In4AlPAs4 [No. 44], external pressure of 3 GPa; DFT-PBEsol (remark: without LO-TO splitting); highest zone-center phonon frequency 359 cm⁻¹
benitoite-type BaSi4O9; DFT-r2SCAN; formation energy -3.10 eV per atom
MgZr3Pt2CuAl2 [Amm2]; PET-OMat-S (machine-learned potential); bulk modulus 124 GPa
MgHg2Zn2Se5 [I-4m2]; DFT (LDA); formation energy -0.57 eV per atom
Ni5AuSn6 [R-3], -1.5% biaxial strain in the (0001) plane; r2SCAN+SOC; density of states within about 0.4 eV of the Fermi level 0.454 states/eV per atom
IrCuZnAl [No. 119], at the lattice parameters of IrCuZnGa; PET-OMAD-S (machine-learned potential) (remark: without LO-TO splitting); highest zone-center phonon frequency 293 cm⁻¹
SrHg2In2 [I4/mmm]; r2SCAN+rVV10; volume 26.6 Å³ per atom
RbNaLi2Te2 [P4mm]; DFT (LDA) (remark: doubtful); hole mass (harmonic mean over directions) 0.717 m_e
CaAl2Se4 [No. 66]; DFT-PBEsol; static dielectric constant 11.6
TaVGe [No. 129]; DFT-PBEsol (remark: without LO-TO splitting); highest zone-center phonon frequency 336 cm⁻¹
PdAuNiSn2 [No. 156]; DFT-PBEsol; formation energy -0.29 eV per atom
BaZn2SiSn [No. 107]; r2SCAN+SOC; calculated band gap 0.00 eV
Ti2NbIr [No. 131]; DFT-PBEsol; elastic constant C33 353.9 GPa; elastic constant C44 57.85 GPa; Poisson's ratio (Hill average) 0.351; longitudinal speed of sound in a polycrystal 5.373 km/s; transverse speed of sound in a polycrystal 2.572 km/s; elastic Debye temperature 343.7 K
rutile GeO2, biaxially strained by +2% in the (110) plane; rigid-ion Morse (force field); energy relative to the unstrained cell 14.06 meV/atom; mean in-plane stress, positive in tension 11.56 GPa
InGaAl4P2Sb4 [No. 8]; PET-OMat-S (machine-learned potential) (remark: without LO-TO splitting); highest zone-center phonon frequency 412 cm⁻¹
PtTe [No. 166], ε_[1-100] = +2.4%, uniaxial; HSE06+D3(BJ); volume 21.3 Å³ per atom [lab value: unstrained PtTe (R-3m): volume = 22.65 Å³/atom (diffraction)]
Ti2PdNi3Al2 [P-4m2]; DFT-r2SCAN; density of states within about 0.2 eV of the Fermi level 0.800 states/eV per atom
SnGeCO6 [P312]; DFT-r2SCAN; hole mass (harmonic mean over directions) 2.466 m_e
RbBeP [No. 187]; DFT-PBEsol; mean electron effective mass 0.30 electron masses
Fr2KInH2F4 [No. 139]; DFT-PBEsol; mean electron effective mass 0.74 electron masses
HfNbV4 [No. 216]; DFT-PBEsol; lowest optical phonon at the zone centre (negative if imaginary) 153.0 cm⁻¹
alpha-AlAsO4; DFT-HSE06 (remark: doubtful: it includes the strain energy of another functional's geometry); formation energy -2.09 eV per atom [lab value: formation enthalpy = -1431.1 kJ/mol, or -2.4721 eV/atom (298.15 K)]
AuIn2 [No. 166]; RPA@r2SCAN (remark: doubtful: it includes the strain energy of another functional's geometry); formation energy -0.06 eV per atom [lab value: AuIn2 (Fm-3m): formation enthalpy = -18 kcal/mol (298.15 K)]
La4SnP [No. 123]; DFT-r2SCAN; resistivity from phonons at 300 K (in the basal plane) 45.81 μΩ cm; resistivity from phonons at 300 K (along c) 53.63 μΩ cm; electron-phonon coupling constant λ 0.301; electrons' mean free path at 300 K 5.356 nm
Pd2AuCu3 [P4/mmm]; DFT-HSE06 (remark: without LO-TO splitting); highest zone-center phonon frequency 208 cm⁻¹
BaSr2CaS4 [P2/m]; DFT-PBEsol; static dielectric constant 13.9
TiRuAl2 [F-43m], at 12 GPa; DFT-PBEsol; volume 13.3 Å³ per atom
V3GaO6 [No. 146], at the lattice parameters of ScV3O6; MACE-MPA-0 (machine-learned potential) (remark: without LO-TO splitting); highest zone-center phonon frequency 609 cm⁻¹
tetragonal KNbO3, ε_[001] = +1%, uniaxial; DD-r2SCANH; calculated smallest direct gap 4.522 eV
YIn [No. 221], at the lattice parameters of YAg; vdW-DF2; calculated band gap 0.00 eV
hexagonal close-packed Lu, biaxially strained by +1% in the (11-20) plane; DFT-PBEsol; density of states within about 0.2 eV of the Fermi level 1.683 states/eV per atom; mean Fermi velocity 2.959 10⁵ m/s; Drude plasma energy (mean over directions) 4.280 eV; resistivity times mean free path, ρλ (mean over directions) 9.591 10⁻¹⁶ Ω m²; energy relative to the unstrained cell 1.917 meV/atom; mean in-plane stress, positive in tension 1.080 GPa
MgZn4S5 [No. 160]; DFT-PBEsol; mean electron effective mass 0.18 electron masses